DFT results

We ran r2SCAN on the (10-12) surface of Sr3Mg2Cu2As4 (P-3m1) (ending in half a plane of Sr over Cu, from the bulk band edges) and found that its VBM depth below vacuum is 2.61 eV.
When a Cu₂ZrTe₂Se(100) slab (C2/m) (Cu-terminated, with TeSe beneath, from the bulk band edges) is calculated with HSE06, the VBM depth below vacuum is 4.83 eV.
We ran HSE06 on the (100) surface of tetragonal LaOF (P4/nmm) (ending in LaOF over LaOF, from the bulk band edges) and found that its VBM depth below vacuum is 5.68 eV.
We ran HSE06 on a Mg₃VO₄(010) slab (Cmmm) (MgVO₂-terminated, with Mg₂O₂ beneath, from the bulk band edges) and found that its VBM depth below vacuum is 2.73 eV.
We ran r2SCAN on an In₂AlP₃(100) slab (I4̄m2) (In₂AlP₃-terminated, with In₂AlP₃ beneath, from the bulk band edges) and found that its VBM depth below vacuum is 5.52 eV.
We ran r2SCAN on a Ba₃Sc₂O₆(103) slab (I4/mmm) (Ba-terminated, with 2 O beneath, from the bulk band edges) and found that its VBM depth below vacuum is 3.18 eV.
When the (100) surface of CaCo3(P2O7)2 (P21/c) (ending in O (out of PO) over half a plane of Ca, P (out of PO) and O, from the bulk band edges) is calculated with HSE06, the VBM depth below vacuum is 7.82 eV.
When the (110) surface of K6Co2O5 (P42/mnm) (ending in CoO2 over 4 K, from the bulk band edges) is calculated with r2SCAN+U, the VBM depth below vacuum is 2.62 eV.
We ran r2SCAN on the (331) surface of PtIn6Ga2O8 (Fm-3m) (ending in In2O (out of In3GaO) over half a plane of O, 2 O, InGa (out of In3GaO) and Pt, from the bulk band edges) and found that its VBM depth below vacuum is 4.84 eV.
When a Rb₂BeF₄(010) slab (Pnma) (F-terminated, with Rb₂BeF₂ beneath, from the bulk band edges) is calculated with HSE06, the VBM depth below vacuum is 9.21 eV.
We ran r2SCAN+rVV10 on a NaBC₆H₃F₅(100) slab (P2₁) (HF-terminated, with F beneath, from the bulk band edges) and found that its VBM depth below vacuum is 6.14 eV.
We ran r2SCAN+U+rVV10 on a C₄H₆MnO₆(001) slab (P2₁2₁2₁) (terminated by H (out of H₃O₂), with H₂O₂ (out of H₃O₂) and MnO beneath, from the bulk band edges) and found that its VBM depth below vacuum is 5.47 eV.
When a NiTi₂O₅(001) slab (Cmcm) (NiO-terminated, with O beneath, from the bulk band edges) is calculated with r2SCAN+U, the VBM depth below vacuum is 5.45 eV.
We ran HSE06 on an orthorhombic SrPbO₃(010) slab (terminated by a half-occupied layer of O, with SrO beneath, from the bulk band edges) and found that its VBM depth below vacuum is 6.25 eV.
We ran HSE06 on a zincblende ZnSe(110) slab (ZnSe-terminated, with ZnSe beneath, from the bulk band edges) and found that its VBM depth below vacuum is 6.28 eV. Measurements on it find an ionisation energy of 6.82 eV ((110) face).
We ran HSE06 on a Li₄Ca₂MgSi₂N₆(001) slab (C2/m) (Li₂Si-terminated, with N beneath, from the bulk band edges) and found that its VBM depth below vacuum is 4.07 eV.
When an Ag₂HgSiS₄(101) slab (I4̄2m) (terminated by a half-occupied layer of Hg, with S beneath, from the bulk band edges) is calculated with r2SCAN, the VBM depth below vacuum is 5.52 eV.
When the (101) surface of MgGeP2 (I-42d) (ending in half a plane of P over Mg, from the bulk band edges) is calculated with HSE06, the VBM depth below vacuum is 5.16 eV.
When a MgZnSnF₆(101̄1) slab (P312) (F-terminated, with F and Zn beneath, from the bulk band edges) is calculated with HSE06, the VBM depth below vacuum is 7.38 eV.
When an α-PbO2-type SnO₂(023) slab (terminated by Sn₀.₂₅O₀.₅ (out of SnO₂), with Sn₀.₇₅O₁.₅ (out of SnO₂) and SnO₂ beneath, from the bulk band edges) is calculated with r2SCAN, the VBM depth below vacuum is 7.60 eV. Measurements on SnO2 (P42/mnm) find an ionisation energy of 8.6 eV.
We ran HSE06 on a SrGe₇P₁₂(112̄0) slab (R3̄) (P-terminated, with P and SrGe beneath, from the bulk band edges) and found that its VBM depth below vacuum is 5.32 eV.
We ran HSE06 on a layered perovskite K₂MnF₄(110) slab (terminated by a half-occupied layer of F, with K₂MnF₂ beneath, from the bulk band edges) and found that its VBM depth below vacuum is 6.01 eV.
When a double perovskite Sr₂YTaO₆(001) slab (O-terminated, with 2 Sr beneath, from the bulk band edges) is calculated with HSE06, the VBM depth below vacuum is 5.24 eV.
We ran HSE06 on a CaSn₂F₆(011) slab (P1̄) (SnF-terminated, with F, F and CaF beneath, from the bulk band edges) and found that its VBM depth below vacuum is 6.87 eV.
We ran HSE06 on a BaSiO₃(001) slab (P2₁2₁2₁) (O-terminated, with Ba beneath, from the bulk band edges) and found that its VBM depth below vacuum is 6.28 eV.
When a KCr₅S₈(911̄) slab (C2/m) (KCr₅S₈-terminated, with KCr₅S₈ beneath, from the bulk band edges) is calculated with r2SCAN, the VBM depth below vacuum is 5.09 eV.
When the (0001) surface of La6WO12 (R-3) (ending in 3 O over 3 O and 3 La, from the bulk band edges) is calculated with r2SCAN, the VBM depth below vacuum is 5.76 eV.
We ran r2SCAN on a CaPb₂UO₆(101̄) slab (P2₁/c) (O-terminated, with O beneath, from the bulk band edges) and found that its VBM depth below vacuum is 5.67 eV.
When a CaMg₂F₆(010) slab (C2/m) (CaMg₂F₆-terminated, with CaMg₂F₆ beneath, from the bulk band edges) is calculated with HSE06, the VBM depth below vacuum is 9.78 eV.
When an α-ZnMoO₄(001) slab (terminated by 3 O, with Zn beneath, from the bulk band edges) is calculated with r2SCAN, the VBM depth below vacuum is 8.00 eV.
We ran HSE06 on a MgZn₇Se₈(110) slab (F4̄3m) (MgZn₃Se₄-terminated, with Zn₄Se₄ beneath, from the bulk band edges) and found that its VBM depth below vacuum is 6.31 eV.
When the (101̄) surface of Sc₂(SeO₃)(SeO₄)(TeO₃) (P2₁/c) (terminated by a half-occupied layer of O, with O, O, a half-occupied layer of O, 2 O, SeTe, O, Sc₂O₂, Se₂O₂, Sc₂O₂, O, SeTe, 2 O and 2 O beneath, from the bulk band edges) is calculated with r2SCAN, the VBM depth below vacuum is 7.80 eV.